With AM05, we obtain for Ag₃In (space group I4/mmm) a volume of 17.8 Å3/atom. Experimentally, Ag3In (Pm-3m) has a volume of 17.79 Å³/atom (diffraction).
Calculations on SrCaPt3Zn (space group R3m) (-0.75% uniaxial strain along [1-100]) with DFT-r2SCAN yield an a-axis lattice constant of 5.595 angstrom, a lattice parameter c of 12.58 angstrom, a mass density of 11.31 g/cm3, a mean nearest-neighbour distance of 2.788 angstrom, a shortest Sr–X distance (X in the first shell) of 3.097 angstrom and a longest Sr–neighbour distance in the first coordination sphere of 3.408 angstrom.
Calculations on Mg₂ZrTiO₆ (space group C2/m) with DFT-HSE06 yield a mass density of 4.325 g/cm3, a mean nearest-neighbour distance of 1.973 angstrom, an a-axis lattice constant of 9.135 angstrom, a b lattice parameter of 5.536 angstrom, a lattice parameter c of 5.151 angstrom and a lattice parameter β (conventional cell) of 123.3 deg.
Calculations on Sr₂Zn₂GeSn (space group P-6m2) with PET-OMat-S (machine-learned potential) yield a volume of 27.0 Å3/atom.
With DFT-r2SCAN, we obtain for Sc2InAlN4 (space group P4mm) an a-axis lattice constant of 3.172 angstrom, a lattice parameter c of 8.840 angstrom, a mass density of 5.372 g/cm3 and a mean nearest-neighbour distance of 2.128 angstrom.
With DFT-HSE06, we obtain for BaMgSe₂ (space group P6₃/mmc) a mass density of 4.846 g/cm3, a mean nearest-neighbour distance of 2.930 angstrom, an a-axis lattice constant of 4.217 angstrom, a lattice parameter c of 14.22 angstrom and a mean distance d_avg of the 6 nearest atoms from the Mg site of 2.834 angstrom.
With RPA@r2SCAN, we obtain for Ga₂TeS (space group R3m) (remark: doubtful: it includes the strain energy of another functional's geometry) an E_form of -0.29 eV/atom.
With DFT-HSE06, we obtain for CsMgBeBr5 (space group P1) (on the lattice of CsMgBeCl5) a lowest optical-branch frequency at the BZ center (negative for an imaginary mode) of 38.19 cm⁻¹.
Calculations on Mg₇Se₂Te₅ (space group R3m) (under +5.4% shear between [11-20] and [0001]) with DFT-r2SCAN yield an elastic strain energy of 3.558 meV per atom and a τ of 0.670 GPa.
With DFT-HSE06, we obtain for CdZnSeTe (space group I212121) (at 2 GPa) a theoretical band gap of 1.67 eV.
Calculations on Mg₂HfZn₃ (space group P4/mmm) with PET-MAD-S 1.6 (machine-learned potential) yield a C44 of 65.02 GPa, a νH of 0.271, a longitudinal sound velocity vl (polycrystalline) of 4.203 km/s, an isotropic aggregate VS of 2.356 km/s and a θD from elastic constants of 301.5 K.
With DFT-PBEsol, we obtain for Cs₂MgH₄ (space group I4/mmm) (under biaxial strain of +2.4% in the (100) plane, other dimensions fixed) an elastic strain energy of 2.504 meV per atom and an average of the two in-plane principal stresses (tension taken as positive) of 0.827 GPa.
Calculations on orthorhombic LaScO3 (space group Pnma) (-1.2% uniaxial strain along [010]) with DD-RSH-CAM yield a theoretical direct band gap of 7.316 eV. Experimentally, unstrained LaScO3 (Pnma) has a band gap of 6.0 eV (onset of optical conductivity).
Calculations on SrClBr (space group R-3m) ((11-20) in-plane biaxial strain of +1%) with r2SCAN+D3(BJ)-ATM yield a theoretical band gap of 5.27 eV.
Calculations on Mn4PtNi (space group Cmmm) with DFT (LDA) (remark: doubtful: the run may have ended in a false, metastable or unconverged electronic or spin state) yield a net magnetic moment μ of 0.23 Bohr magnetons per atom.
With DFT-r2SCAN, we obtain for 10H-carborundum (space group P3m1) (+0.5% uniaxial deformation along [0001]) a static dielectric constant of 10.0. When unstrained SiC (wurtzite, P63mc) is measured, the static permittivity is 9.66 (six-layer hexagonal cell).